At the r2SCAN meta-GGA level, ErOF (No. 62) shows a volume of 12 A^3/atom.

According to HSE06 hybrid DFT, wurtzite BeTe has a calculated smallest direct gap of 3.56 eV. Experimentally, BeTe (F-43m) has a smallest direct gap of 4.1 eV (298 K).

According to HSE06 hybrid DFT, InBiS3 (No. 11) has a calculated smallest direct gap of 2.15 eV. Experimentally, InBiS3 (Pnma) has a band gap of 1.3 eV (film, 500 nm, optical absorption).

According to r2SCAN meta-GGA, MnCuS2 (No. 12) has an incompressibility of 65 GPa.

According to r2SCAN+rVV10, Ag_i in In2MgTe4 (No. 82) (remark: in a cell of 14 atoms) has a partial atomic volume of a single added Ag atom of 29.8 Å^3.

According to r2SCAN meta-GGA, the (013) surface of CdAl3PbAs5 (P1) has a surface energy σ of 0.7 J m⁻².

According to r2SCAN meta-GGA, ZrTiC (F-43m) has an E_form of -0.7 eV atom⁻¹.

According to r2SCAN meta-GGA, the (110) Y4GaO10As surface (No. 9) (remark: may be polar) has a surface energy σ of 1.2 J m⁻².

According to DFT (PBEsol), Al2Ni3Si (No. 164) has a shear modulus of elasticity of 73 GPa and an E-modulus of 193 GPa.

According to r2SCAN meta-GGA, V3RhZn2O8 (No. 166) has a largest site-resolved magnetic moment of 1.50 Bohr magnetons, a magnetic polarization J of 0.00 T and a lowest energy among non-FM spin configurations, referenced to FM of -4.2 meV per magnetic atom.

According to r2SCAN, against HSE06's band edges, B_Si in Ac3Si6N11 (No. 59) has a donor level below the CBM of 3.18 eV, a deepest defect level measured from the nearest band edge of 0.87 eV and an ionisation energy E_A of the boron acceptor measured from the valence-band edge of 0.87 eV.

According to r2SCAN meta-GGA, Zr3LaN5 (No. 12) has a volume of 14 A^3/atom.